HSEsol predicts that In2Al5P3As4 in P1 has a calculated maximum bandgap in the neighbourhood of the Fermi energy of 1.831 eV and a calculated E_LUMO − E_HOMO of 1.831 eV.

HSE06@PBE predicts that a neutral Mg-site vacancy (V_Mg) (6-fold site) in triclinic ordered MgSi0.5Ge0.5O3 in #1 (30 atoms/cell) has a calculated maximum bandgap in the neighbourhood of the Fermi energy of 2.481 eV and a calculated E_LUMO − E_HOMO of 2.481 eV.

DFT-HSE06 predicts that a substitutional Cl impurity at the O site (Cl_O) (site 1 of 4) in monoclinic LaLuNb2O8 in #3 (on 1 of 16 sublattice sites) (remark: doubtful: the cells may differ in a second way, such as a distortion that only some of them made, so their differences needn't come from the stated change) has a calculated maximum bandgap in the neighbourhood of the Fermi energy of 3.200 eV and a calculated E_LUMO − E_HOMO of 1.795 eV.

Measurements on undoped MgSiO3 (enstatite, Pbca) find a band gap of 8.8 eV (300 K, normal-incidence specular reflectance). DFT-PBEsol gives a substitutional Nb impurity at the Si site (Nb_Si) in magnesium metasilicate post-perovskite (on 1 of 12 sublattice sites) a calculated maximum bandgap in the neighbourhood of the Fermi energy of 2.617 eV and a calculated E_LUMO − E_HOMO of 0.626 eV.

DFT-HSE06 gives a substitutional Ga impurity at the Al site (Ga_Al) in orthorhombic YAlGeO5 in #55 (on 1 of 4 sublattice sites) a calculated maximum bandgap in the neighbourhood of the Fermi energy of 5.832 eV and a calculated E_LUMO − E_HOMO of 5.832 eV.

DFT-HSE06 predicts that tetragonal Cd2Hg5Te7 in #119 has a calculated maximum bandgap in the neighbourhood of the Fermi energy of 0.268 eV and a calculated E_LUMO − E_HOMO of 0.268 eV.

DFT-r2SCAN gives cubic Sc2CrH6 in #225 a calculated maximum bandgap in the neighbourhood of the Fermi energy of 0.754 eV and a calculated E_LUMO − E_HOMO of 0.754 eV.

DFT-HSE06 gives cubic KBaCoH6 in #216 a calculated maximum bandgap in the neighbourhood of the Fermi energy of 4.318 eV and a calculated E_LUMO − E_HOMO of 4.318 eV.

HSEsol gives a substitutional Mn impurity at the Si site (Mn_Si) (site 2 of 3) in monoclinic ordered Ge0.625Si0.375 in #6 (on 1 of 24 sublattice sites) a calculated maximum bandgap in the neighbourhood of the Fermi energy of 0.273 eV and a largest on-site spin moment of 4.120 Bohr magnetons.

TPSSh gives monoclinic InGa5P2As4 in #8 a calculated maximum bandgap in the neighbourhood of the Fermi energy of 1.340 eV and a calculated E_LUMO − E_HOMO of 1.340 eV.

Experimentally, undoped PbSnO3 (Fd-3m) has a band gap of 2.8 eV (powder, UV-vis diffuse reflectance). DD-RSH-CAM gives S substituting for O (site 1 of 3) in PbSnO3 in C2/c (1 in 24) a calculated maximum bandgap in the neighbourhood of the Fermi energy of 2.680 eV and a calculated E_LUMO − E_HOMO of 2.680 eV.

Measurements on BaSnO3 (cubic) find a band gap of 2.95 eV (single crystal, indirect, undoped, optical absorption). DFT-HSE06 gives a neutral O vacancy in BaSnO3 in R-3 (40-atom cell) a calculated maximum bandgap in the neighbourhood of the Fermi energy of 2.869 eV and a calculated E_LUMO − E_HOMO of 2.869 eV.

DFT-PBEsol gives neutral Li on the Cd site (Li_Cd) in tetragonal RbLiCdS2 in #119 (25 atoms/cell) (remark: doubtful: the moment doesn't fit the electron count, so bands are partly filled on this k-mesh) a calculated maximum bandgap in the neighbourhood of the Fermi energy of 2.214 eV and a calculated E_LUMO − E_HOMO of 0.000 eV.

DFT-PBEsol predicts that a neutral Zn-site vacancy (V_Zn) (site 1 of 4) in triclinic Hg2Zn4S3Se3 in #1 (24 atoms/cell) has a calculated maximum bandgap in the neighbourhood of the Fermi energy of 0.721 eV and a calculated E_LUMO − E_HOMO of 0.000 eV.

ωB97X predicts that a substitutional I impurity at the Cl site (I_Cl) (site 1 of 2) in rhombohedral Na2CdSnCl6 in #146 (on 1 of 24 sublattice sites) has a calculated maximum bandgap in the neighbourhood of the Fermi energy of 8.417 eV and a calculated E_LUMO − E_HOMO of 8.417 eV.

PBE0 gives a substitutional Pb impurity at the Sn site (Pb_Sn) in rhombohedral Na2CdSnBr6 in #146 (on 1 of 4 sublattice sites) a calculated maximum bandgap in the neighbourhood of the Fermi energy of 3.682 eV and a calculated E_LUMO − E_HOMO of 3.682 eV.